Computed values

crystal, space group, case, functional, computed energy band gap [eV], measured
Au₆Ca₂Sb, -, "(101̄0) surface slab, about 11 Å thick (on the ordered crystal's own axes), with Cu for the outermost Au", DFT (PBEsol), 0.0, -
Co₃Ni₂Pt, C2/m, -, HSE06 hybrid DFT, 0.0, -
AlB₅N₆, C2, "(100) surface plane, 11.9 Å film", HSE06 hybrid DFT, 3.5, -
Cu3SbTe4, Pmn21, "(110) surface, 11.1 Å film", BEEF-vdW, 0.0, -
ordered Hf₀.₅Ti₀.₅N, R3̄m, "(112̄0) surface plane, 6.2 Å film", HSE06 hybrid DFT, 0.0, -
chalcopyrite CuInSe2, I-42d, -, HSE06 hybrid DFT, 0.8, "band gap 1.04 eV (chalcopyrite, single crystal, 300 K, spectroscopic ellipsometry)"
AgAuCuI₄, C2, -, AM05, 0.0, -
EuGa, C2/m, "(001) surface plane, 10.5 Å film", HISS, 0.0, -
AlCu₂Se₂Te, Cmc2₁, -, HISS, 0.0, -
Au₄PtSc₅, P4/mmm, "(110) surface plane, 4.7 Å film", vdW-DF-cx, 0.0, -
Cs₂O₄U, I4/mmm, "(100) surface plane, 6.6 Å film", HSEsol, 2.5, -
CrTi₂Zn, P4/mmm, "(110) surface plane, 6.5 Å film", DFT (PBEsol), 0.0, -